Computed values

Task: estimate the PBEsol result for orthorhombic ordered In<sub>0.5</sub>Ga<sub>0.5</sub>P<sub>0.5</sub>Sb<sub>0.5</sub> (Pmm2, no. 25) (under biaxial strain of +1.6% in the (010) plane).
Answer: lowest ω<sub>opt</sub>(Γ) (< 0 if imaginary) 55.58 1/cm

Task: estimate the PBEsol result for tetragonal Ba<sub>2</sub>BiTaO<sub>6</sub> (I4/m, no. 87).
Answer: mean atomic volume 15.7 Å³/atom

Q: What does PBE give for rhombohedral TiZr<sub>2</sub>Al (R-3m, no. 166) (+1.6% uniaxial deformation along [11-20], cell otherwise fixed)?
A: The magnetic moment is 0.00 Bohr magnetons per atom.

Q: What does MACE-MPA-0 (machine-learned potential) give for orthorhombic BaSr<sub>2</sub>Zr<sub>3</sub>O<sub>9</sub> (Cmmm, no. 65)?
A: The enthalpy of formation is -3.36 eV atom⁻¹.

Task: estimate the PET-OMat-S (machine-learned potential) result for tetragonal TiCuInAl (P4mm, no. 99).
Answer: G<sub>VRH</sub> 51.25 GPa, E<sub>VRH</sub> 131.5 GPa, stiffness matrix element C11 163.0 GPa, stiffness matrix element C12 65.55 GPa, stiffness matrix element C13 76.19 GPa and stiffness matrix element C33 147.4 GPa

Task: estimate the PBEsol result for In2B3N5 (R3m).
Answer: cell parameter a 2.932 Å, cell length c 37.65 Å, mass per unit volume 5.904 g/cc and avg. NN distance r<sub>NN</sub> 1.683 Å

Q: What does PET-MAD-S 1.6 (machine-learned potential) give for tetragonal ordered InAs<sub>0.5</sub>Sb<sub>0.5</sub> (P-4m2, no. 115)?
A: The lowest ω<sub>opt</sub>(Γ) (< 0 if imaginary) is 41.43 1/cm.

Q: What does MACE-MPA-0 (machine-learned potential) give for tetragonal PbSn<sub>4</sub>S<sub>5</sub> (I4/mmm, no. 139) (uniaxial strain ∥ [110]: +1%)?
A: The E<sub>strain</sub> is 0.831 meV/atom and the σ<sub>uniaxial</sub> (tensile > 0) is 1.032 GPa.

Q: What does PBEsol give for stannite Cu<sub>2</sub>ZnSnS<sub>4</sub> (under biaxial strain of +1.5% in the (110) plane)?
A: The mean atomic volume is 19.8 Å³/atom.
In the lab, unstrained Cu2ZnSnS4 (I-4) shows a volume of 20.02 Å³/atom (293 K, diffraction).

Q: What does PBE give for trigonal PbMg<sub>2</sub>SSe<sub>2</sub> (P-3m1, no. 164)?
A: The electron effective mass is 0.33 m_e.

Q: What does PBEsol give for rhombohedral AgAlSSe (R3m, no. 160) (under biaxial strain of +3% in the (0001) plane)?
A: The E<sub>strain</sub> is 13.39 meV/atom and the avg. in-plane stress (+ = tension) is 3.231 GPa.

Task: estimate the r²SCAN+rVV10 result for hexagonal ordered GaTe<sub>0.5</sub>Se<sub>0.5</sub> (P-6m2, no. 187) (uniaxial strain ∥ [1-100]: -3%).
Answer: calculated minimum direct band gap 0.713 eV
Experimentally, GaTe0.5Se0.5 (alloy, monoclinic, C2/m) has a band gap of 1.8 eV (nanostructure, photoluminescence).

Task: estimate the r²SCAN result for tetragonal Li<sub>2</sub>CrSe<sub>2</sub> (P-4m2, no. 115).
Answer: electronic DOS in a window of about ±0.2 eV centered on the Fermi energy 0.411 states/eV per atom, near-E<sub>F</sub> spin polarization 100 % and maximum local spin moment 3.485 Bohr magnetons

Q: What does r²SCAN give for MoPt2-type VPt2 (Immm) (+1.2% biaxial strain in the (100) plane)?
A: The electronic DOS in a window of about ±0.2 eV centered on the Fermi energy is 0.645 states/eV per atom, the mean Fermi speed is 5.024 10⁵ m/s, the E<sub>strain</sub> is 6.626 meV/atom and the avg. in-plane stress (+ = tension) is 6.205 GPa.

Task: estimate the MACE-MPA-0 (machine-learned potential) result for orthorhombic ordered Zr<sub>0.25</sub>Ti<sub>0.75</sub>Se<sub>2</sub> (Cmmm, no. 65).
Answer: mean atomic volume 24.4 Å³/atom

Task: estimate the PBEsol result for hexagonal CsMgCl<sub>3</sub> (under biaxial strain of +1% in the (0001) plane, other dimensions fixed).
Answer: calculated energy band gap 4.89 eV
Experiment gives unstrained CsMgCl3 (P63/mmc) a band gap of 8.5 eV.